[PBEsol] In4AlP3Sb2 in R3m, (11-20) surface, 4.3 Å film: electron affinity = 3.67 eV
[LDA] SnSiO4 in C2221: hole mass (harmonic mean over directions) = 3.345 m_e
[LDA] NiZnAl4 in I422: density of states within about 0.4 eV of the Fermi level = 0.371 states/eV per atom
[LDA] MgCdZn2O4 in Amm2: computed band gap = 0.66 eV
[HSEsol] alpha-quartz silica in P3_121: computed smallest direct gap = 7.777 eV; vs expt.: SiO2 (P42/mnm): optical gap 8.75 eV (single crystal, 290 K, optical absorption threshold)
[MACE-MPA-0+D3(BJ) (machine-learned potential)] Zn3Tl3AlGa2O12 in Cm: bulk modulus = 148 GPa
[r2SCAN] WMoN2 in P3m1, (11-20) surface, 7.3 Å film: work function = 4.13 eV
[LDA] Mn9AgIr2N3 in P-3m1 (remark: doubtful: it includes the strain energy of another functional's geometry): energy of mixing from Mn3IrN and Mn3AgN in the Pm-3m structure = 7.903 meV/atom
[HSE06] gallium telluride, neutral Te_{Ga} (site 2 of 3) in a sheet, 36-atom cell (remark: doubtful): electron affinity = 4.23 eV
[PBEsol] FeB-type titanium monosilicide in Pnma, (100) slab, 6.5 Å film (remark: doubtful): work function = 3.03 eV
[PBEsol] ordered Hf0.5Zr0.5O2 in P2_1/c, (001) slab, 5.4 Å film: surface energy = 1.36 J/m²
[LDA] ScInAlAs3 in P3m1, C substituting for As (next to 3 In and 3 Sc), 8.33% C: density of states within about 0.4 eV of the Fermi level = 0.271 states/eV per atom
[SevenNet-l3i5 (machine-learned potential)] hcp Pd in P63/mmc: volume = 15.5 Å³ per atom; vs expt.: Pd (Fm-3m): volume 14.71 Å³/atom (diffraction)
[r²SCAN+rVV10] CoNi3Ge2Si2 in Pm, Ga_{Ge} (6-fold site), 12.5% Ga: density of states within about 0.4 eV of the Fermi level = 0.289 states/eV per atom
[HSE06] BeSnAs2 in R3m, (11-20) slab, 6.0 Å film: electron affinity = 5.29 eV
[PET-MAD-S 1.6+D3(BJ) (machine-learned potential)] ZrHfS3Se in P3m1, Cl_{Se}, 1 in 4: substitution energy = -1.12 eV